Compound	Space group	Case	Method	Remark	Result	observed
Cu2InAlO4 (copper indium aluminum oxide)	P-6m2, hexagonal	pressure: 4 GPa	DFT-PBEsol	doubtful: the differences between the cells may be largely numerical noise or rounding	hole mass (harmonic mean over directions) 1.332 m_e	-
C54 titanium disilicide	Fddd, orthorhombic	-	PET-OMat-S (machine-learned potential)	-	volume 14.1 Å³/atom	volume 14.14 Å³/atom (diffraction)
Ti2YScO6 (titanium yttrium scandium oxide)	P3m1, trigonal	pressure: 6 GPa	DFT-PBEsol	-	density of states within about 0.2 eV of the Fermi level 0.431 states/eV per atom; spin polarisation near the Fermi level 85.56 %; largest spin moment on one atom 0.662 μB	-
GeBi2Te4	-	sheet, +1% biaxial strain in its plane	hybrid DFT (HSE06)	doubtful	electron affinity 4.92 eV	-
RbBr	Fm-3m	on the lattice of RbCl	hybrid DFT (HSE06)	-	calculated smallest direct gap 5.811 eV	unstrained RbBr (NaCl structure, Fm-3m): band gap 7.2 eV
CaZnO2 (calcium zinc oxide)	P3m1, trigonal	(0001) in-plane biaxial strain of -2%	PBE0@PBE	-	calculated smallest direct gap 4.939 eV	-
ordered AlP0.4As0.6	R3m, rhombohedral	-	hybrid DFT (HSE06)	-	calculated smallest direct gap 2.869 eV	-
Ga2AlAs3 (gallium aluminum arsenide)	Imm2, orthorhombic	(001) in-plane biaxial strain of -1%	GFN1-xTB (tight binding)	-	volume 23.0 Å³/atom	-
LiFeP (lithium iron phosphide)	P4/nmm, tetragonal	-	DFT (r2SCAN)	-	volume 13.1 Å³/atom	-
TiSi (titanium monosilicide)	Cmmm, orthorhombic	-	DFT (LDA)	-	density of states within about 0.2 eV of the Fermi level 0.523 states/eV per atom	-
inverse spinel MgGa2O4	Imma	-2.4% uniaxial strain along [010], other dimensions held	MACE-MPA-0 (machine-learned potential)	-	energy relative to the unstrained cell 5.993 meV/atom; uniaxial stress, positive in tension -7.762 GPa	-
ordered Hg0.5Cd0.5S	P4/mmm, tetragonal	-	DFT-PBEsol	-	volume 20.1 Å³/atom	-
AuBiNCl	R3m	-	rev-vdW-DF2	-	calculated band gap 0.19 eV	-
Zn2NCl	R3m, rhombohedral	(0001) in-plane biaxial strain of +1%	PBE+D3(BJ)	-	volume 16.7 Å³/atom	-
antifluorite sodium oxide	-	(110) in-plane biaxial strain of +0.8%	DFT-PBEsol	-	lowest optical phonon at the zone centre (negative if imaginary) 232.0 cm⁻¹; mean electronic relative permittivity 3.257; long-wavelength refractive index (mean over directions) 1.805	-
ordered Sn0.1Si0.9	I-4m2, tetragonal	[001] axis strained by +1%, remaining dimensions unchanged	GFN1-xTB (tight binding)	without LO-TO splitting	highest zone-center phonon 448 cm-1	-
K2PdO2 (potassium palladium oxide)	Immm, orthorhombic	-	rSCAN	-	volume 17.1 Å³/atom	-
rock salt calcium telluride	Fm-3m, cubic	-2% strain applied along the [001] axis	DFT-PBEsol	-	volume 30.8 Å³/atom	unstrained CaTe (Fm-3m): volume 31.93 Å³/atom (diffraction)
ordered Hg0.5Zn0.5Se	P3m1, trigonal	(10-10) in-plane biaxial strain of -1.6%	DFT (LDA)	-	volume 24.5 Å³/atom	-
HfTaV2Si4	Pmmm	-	MACE-MPA-0 (machine-learned potential)	-	volume 14.7 Å³/atom	-
RuNiSi4 (ruthenium nickel silicide)	R-3m, rhombohedral	-	DFT-PBE	-	density of states within about 0.2 eV of the Fermi level 0.356 states/eV per atom	-
ordered In0.5Ga0.5Se	I222, orthorhombic	(001) in-plane biaxial strain of +0.75%	PET-OMAD-S (machine-learned potential)	-	energy relative to the unstrained cell 0.577 meV/atom; mean in-plane stress, positive in tension 0.499 GPa	-
Mn-Fe compound MnFe4	I4/mmm, tetragonal	(001) in-plane biaxial strain of +2%	CHGNet 0.3.0 (machine-learned potential)	doubtful: it relaxed to a cell whose proportions differ from the given one's by over 8%	energy relative to the unstrained cell 0.918 meV/atom; mean in-plane stress, positive in tension 0.550 GPa	-
SiO2 (silica)	P6522, hexagonal	-0.75% strain applied along the [0001] axis	DFT-PBE	-	energy relative to the unstrained cell 0.276 meV/atom; uniaxial stress, positive in tension -0.634 GPa	-